GGA-PBEsol run on tetragonal SSc2 [P4/nmm], (001) surface plane finished: surface energy per unit area = 0.69 J m-2
the study of doping limits (r²SCAN+rVV10, against HSE06's band edges) run on Ca2Ti2O5Br2 [I4/mmm] finished: CBM energy minus n-type Fermi-level pinning energy = -0.25 eV, EF − EV at the p-type doping limit = 1.34 eV
HSE run on cubic Zn3N2 (zinc nitride) [Ia-3] finished: average volume per atom = 11.6 Å3/atom
r²SCAN+rVV10 run on SrY2O4 [Pnma], (001) surface finished: electron affinity Eea calculated with a semilocal XC functional = 1.44 eV, ionisation potential from a semi-local functional = 5.69 eV
r²SCAN run on ScCo [Pm-3m] finished: max. atomic moment = 1.18 μ_B, volume magnetization μ0M = 0.00 T, magnitude of the spin polarisation P at the Fermi energy = 0.00 %
r²SCAN run on monoclinic C3Sm2W2 [C2/m] finished: shear modulus G = 106 GPa, E = 264 GPa
r²SCAN+rVV10 run on ZnSiBiSb [R3m] finished: B0 = 51 GPa
r²SCAN run on orthorhombic AlCo5Fe2 [Pbam] finished: shear modulus G = 74 GPa, E = 195 GPa
r²SCAN run on perovskite calcium iridate (remark: the magnetic order is undecided) finished: net magnetization = 0.20 μ_B/atom [measured: CaIrO3 (Cmcm): saturation moment per atom 0.008 μB (polycrystal, 5 K, SQUID magnetometry)]
r²SCAN+rVV10 run on ScGeTe3 [P-31m], neutral Ge vacancy finished: vacancy-induced change in total magnetic moment = 0.00 μ_B
HSE run on tetragonal CdHg2S4Zn [I-4] finished: calculated Eg (direct) = 1.45 eV
r²SCAN run on orthorhombic HfO48Rh16W7 [Fmmm], (100) surface plane finished: surface energy per unit area = 1.34 J m-2
r²SCAN run on BaSr(O2)2 [C2/m] finished: heat of formation = -2.06 eV/atom
r²SCAN run on tetragonal SiW2 [I4/mcm], (312) surface plane finished: work function = 4.57 eV
r²SCAN run on orthorhombic BNNb2 [Cmcm] finished: B0 = 299 GPa
r²SCAN run on monoclinic Ge16O48Sn7Ta [C2] finished: heat of formation = -1.80 eV/atom